{"compound": "Cs3U2O10P(111)", "space_group": "C2/c, #15", "system": "terminated by Cs0.5O (out of CsO) over Cs, from the bulk band edges", "method": "r2SCAN", "ionization potential [eV]": 5.23}
{"compound": "Mg3ReH7", "space_group": "P63/mmc", "system": "(11-20) surface, ending in half a plane of H over Mg3ReH3, from the bulk band edges", "method": "HSE06", "ionization potential [eV]": 5.54}
{"compound": "spinel Sc2CdSe4(110)", "system": "terminated by half a plane of Sc over Se, from the bulk band edges", "method": "r2SCAN+rVV10", "ionization potential [eV]": 5.22}
{"compound": "Cu2Na2Si4O11(001)", "space_group": "P-1, #2", "system": "terminated by O over Cu, from the bulk band edges", "method": "r2SCAN", "ionization potential [eV]": 6.39}
{"compound": "orthorhombic Sb2Se3", "space_group": "Pnma", "system": "(101) surface, ending in Se over Se, from the bulk band edges", "observed": "Sb2Se3 (orthorhombic, Pbnm setting, Pnma): ionisation energy 5.13 eV ((100) face, XPS valence band edge and secondary electron cut-off)", "method": "r2SCAN+rVV10", "ionization potential [eV]": 5.76}
{"compound": "CdI2-type VI2(01-13)", "space_group": "P-3m1, #164", "system": "terminated by I over V, from the bulk band edges", "method": "r2SCAN+U+rVV10", "ionization potential [eV]": 5.57}
{"compound": "ZrGeO4(101)", "space_group": "I4_1/a, #88", "system": "terminated by ZrO over O, from the bulk band edges", "method": "r2SCAN", "ionization potential [eV]": 6.79}
{"compound": "SnB4S7(210)", "space_group": "Pmn2_1, #31", "system": "terminated by S over BS and S, from the bulk band edges", "method": "HSE06", "ionization potential [eV]": 6.15}
{"compound": "triclinic NbS3(10-2)", "system": "terminated by S over half a plane of S, S, S, half a plane of Nb, S, S, S, half a plane of S and S, from the bulk band edges", "method": "r2SCAN+rVV10", "ionization potential [eV]": 4.83}
{"compound": "C30H28CuN8O6S2(010)", "space_group": "P-1, #2", "system": "terminated by H (out of H2N) over C, HN (out of H2N), C, C, H, C, C, HO2, C, H, N, C, N, C2H3O, C, C2H2, C, H, H, 2 H and 2 C, from the bulk band edges", "method": "HSE06", "ionization potential [eV]": 7.33}
{"compound": "Sc2O3(10-11)", "space_group": "R-3c, #167", "system": "terminated by O over Sc, from the bulk band edges", "method": "HSE06", "ionization potential [eV]": 7.36}
{"compound": "Ta2MgO6(110)", "space_group": "P4_2/mnm, #136", "system": "terminated by 2 O over O, from the bulk band edges", "method": "r2SCAN", "ionization potential [eV]": 7.85}
{"compound": "Rb4CdBr6", "space_group": "R-3c", "system": "(01-12) surface, ending in Br over 2 Rb, from the bulk band edges", "method": "r2SCAN+rVV10", "ionization potential [eV]": 6.84}
{"compound": "Rb2CrF5", "space_group": "Pnma", "system": "(001) surface, ending in Rb over F, from the bulk band edges", "method": "r2SCAN+U", "ionization potential [eV]": 4.90}
{"compound": "ZrCu2F8(011)", "space_group": "I222, #23", "system": "terminated by F over CuF, from the bulk band edges", "method": "r2SCAN", "ionization potential [eV]": 9.60}
{"compound": "ordered Mg0.5Cd0.5Te(100)", "space_group": "Pmc2_1, #26", "system": "terminated by CdTe over MgTe, from the bulk band edges", "method": "HSE06", "ionization potential [eV]": 6.09}
{"compound": "VMgY2O6(111)", "space_group": "P2_1/c, #14", "system": "terminated by 3 O over O, from the bulk band edges", "method": "HSE06", "ionization potential [eV]": 6.42}
{"compound": "SnGa4O8(71-1)", "space_group": "C2/m, #12", "system": "terminated by SnGa4O8 over SnGa4O8, from the bulk band edges", "method": "r2SCAN", "ionization potential [eV]": 8.09}
{"compound": "RuAlO4(001)", "space_group": "P2_1/c, #14", "system": "terminated by 2 O over AlRu, from the bulk band edges", "method": "r2SCAN", "ionization potential [eV]": 6.38}
{"compound": "Ti4Sr3BaO12(110)", "space_group": "I4mm, #107", "system": "terminated by half a plane of O over BaSrTi2O2, from the bulk band edges", "method": "r2SCAN", "ionization potential [eV]": 6.13}
{"compound": "Sn7Mg12Ba2(11-20)", "space_group": "P-3, #147", "system": "terminated by Mg over Sn, from the bulk band edges", "method": "r2SCAN", "ionization potential [eV]": 3.55}
{"compound": "skutterudite Co2Ge3S3", "space_group": "R-3", "system": "(01-12) surface, ending in half a plane of S over Ge2S2, from the bulk band edges", "method": "r2SCAN", "ionization potential [eV]": 4.87}
{"compound": "TaTiCrO6(110)", "space_group": "P4_2nm, #102", "system": "terminated by 3 O over Cr2Ti2Ta2O6, from the bulk band edges", "method": "HSE06", "ionization potential [eV]": 8.22}
{"compound": "ordered Sr0.5Ca0.5O2(20-1)", "space_group": "C2/m, #12", "system": "terminated by O over Sr, from the bulk band edges", "method": "HSE06", "ionization potential [eV]": 4.91}
{"compound": "SrZrB2O6(01-12)", "space_group": "R-3, #148", "system": "terminated by O over B, O, O and SrZr, from the bulk band edges", "method": "HSE06", "ionization potential [eV]": 8.53}
{"compound": "monoclinic TaBiBa2O6(001)", "system": "terminated by half a plane of Bi over O, from the bulk band edges", "method": "HSE06", "ionization potential [eV]": 3.72}
{"compound": "Al3Fe(111)", "space_group": "P4_2/mnm, #136", "system": "terminated by half a plane of Al over Al, from the bulk band edges", "method": "r2SCAN", "ionization potential [eV]": 4.42}
{"compound": "Cs2CrO4", "space_group": "Pnma", "system": "(101) surface, ending in O over O, from the bulk band edges", "method": "r2SCAN", "ionization potential [eV]": 6.60}
{"compound": "tetragonal Al2S3(110)", "system": "terminated by half a plane of Al3S6 over Al, from the bulk band edges", "method": "r2SCAN", "ionization potential [eV]": 6.50}
{"compound": "CuSrSF(101)", "space_group": "P4/nmm, #129", "system": "terminated by S over CuF, from the bulk band edges", "method": "HSE06", "ionization potential [eV]": 4.94}
{"compound": "α-Ge(100)", "system": "terminated by Ge over Ge, from the bulk band edges", "observed": "Ge (Fd-3m): ionisation energy 4.8 eV (vacuum-cleaved surface)", "method": "HSE06", "ionization potential [eV]": 4.71}
{"compound": "BaGe2O5(133)", "space_group": "Cmce, #64", "system": "terminated by 2 O (out of Ba2O10) over Ba2O8 (out of Ba2O10) and 4 Ge, from the bulk band edges", "method": "HSE06", "ionization potential [eV]": 7.84}